Simulation summary

| compound | symmetry | case | theory | remark | result | expt. |
|---|---|---|---|---|---|---|
| LiAlPI(11-20) surface | #160 | 6.3 Å thick film | GGA-PBE | doubtful: the cells may differ in a second way, such as a distortion that only some of them made, so their differences needn't come from the stated change | theoretical band gap 1.6 eV | - |
| FeCoB2 | #31 | - | PET-OMat-S (machine-learned potential) | - | arithmetic mean of the Voigt and Reuss shear moduli 139.8 GPa; isotropic Young's modulus in the Voigt–Reuss–Hill (VRH) scheme 358.7 GPa | - |
| Pb4SnSe5(0 1 0) surface | #166 | 8.6 Å thick film | LAK | - | EA 3.4 eV | - |
| ordered Sc0.5In0.5N(0 1 0) surface | #12 | 8.1 Å thick film | GGA-PBEsol | - | surface energy 2.3 J m-2 | - |
| TiWCr2C2 | #99 | - | GGA-PBEsol | - | electronic DOS in a window of about ±0.2 eV centered on the Fermi energy 0.603 states/eV per atom; arithmetic mean of the Voigt and Reuss shear moduli 169.4 GPa; isotropic Young's modulus in the Voigt–Reuss–Hill (VRH) scheme 425.6 GPa; elastic constant C11 506.5 GPa; elastic constant C12 238.5 GPa; elastic constant C13 151.2 GPa | - |
| BN | - | neutral nitrogen monovacancy in a sheet, biaxial ε∥ = +1.6%, cell size 32 atoms, N-rich chemical potentials | GGA-PBEsol | - | defect formation enthalpy ΔHf 8.3 eV | - |
| Nb3Mo4 | C2/m | (001) surface, 14.2 Å film | PBE+rVV10L | - | work function φ 3.7 eV | - |
| SnSi2 | P3m1 | - | r2SCAN+rVV10 | - | theoretical E_LUMO − E_HOMO 0.000 eV | - |
| ordered Zr0.5Ti0.5N(1 1 0) surface | #123 | 6.6 Å thick film | GGA-PBE | - | work function φ 2.4 eV | - |
| AuSn2 | #61 | antimony substitutional on tin (site 1 of 2), 1-in-16 replacement | r2SCAN+rVV10 | - | electronic DOS in a window of about ±0.4 eV centered on the Fermi energy 0.349 states/eV per atom | - |
| rutile VO2(0 0 1) surface | #136 | 5.7 Å thick film | r2SCAN meta-GGA | - | electronic DOS in a window of about ±0.2 eV centered on the Fermi energy 0.387 states/eV per atom; DOS spin polarization near EF 100 %; maximum atom-resolved spin moment 0.901 Bohr magnetons | - |
| tetragonal ZrO2 | - | - | rigid-ion Morse (force field) | doubtful | V/N 11 A^3/atom | volume 11.13 Å³/atom (diffraction) |
| TiNbRu2 | Fm-3m | (110) surface, 8.9 Å film | SevenNet-l3i5 (machine-learned potential) | - | surface energy 1.6 J m-2 | - |
| C16 Zr2Ni | I4/mcm | (101) surface, 6.1 Å film | r2SCAN meta-GGA | - | work function φ 3.6 eV | - |
| CdZn3S4 | P3m1 | (11-20) surface, 5.9 Å film | PBE+D3(BJ) | doubtful: it includes the strain energy of another functional's geometry | surface energy 0.7 J m-2 | - |
| AgCuAl2 | P2/m | neutral Cu vacancy, 32-atom cell | GGA-PBE | - | electronic DOS in a window of about ±0.4 eV centered on the Fermi energy 0.355 states/eV per atom | - |
| LiHg3 | #194 | neutral boron interstitial, 24-atom supercell at +1.2% (0001) epitaxial strain | r2SCAN meta-GGA | - | electronic DOS in a window of about ±0.4 eV centered on the Fermi energy 0.290 states/eV per atom | - |
| R-Nb2O5 | - | - | MACE-MPA-0+D3(BJ) (machine-learned potential) | - | E_f -2.7 eV atom⁻¹ | Nb2O5 (phase not stated): formation enthalpy -1940 kJ/mol, or -2.87 eV/atom (298 K) |
| Mg2SnS3 | #71 | - | r2SCAN meta-GGA | - | K0 69 GPa | - |
| WIr3O8 | #65 | neutral hydrogen interstitial, 24-atom cell, μi = μi(pure element) | r2SCAN+rVV10 | doubtful: it includes the strain energy of another functional's geometry | defect formation enthalpy ΔHf -0.1 eV | - |
| Cd2HgSeTe2 | Imm2 | - | GGA-PBE | - | theoretical band gap 0.0 eV | - |
| Ni2MgSn | Fm-3m | - | GGA-PBE | - | electronic DOS in a window of about ±0.4 eV centered on the Fermi energy 0.532 states/eV per atom | - |
| SiGe | Imm2 | As substituting for Ge, under -1% of biaxial strain in the (001) plane ({100} on the underlying tetragonal axes), 1 in 16 | optB86b-vdW | doubtful: it includes the strain energy of another functional's geometry | substitution energy 0.4 eV | - |
| La3Sc(0001) surface | #194 | 14.2 Å thick film | GGA-PBE | - | theoretical band gap 0.0 eV | - |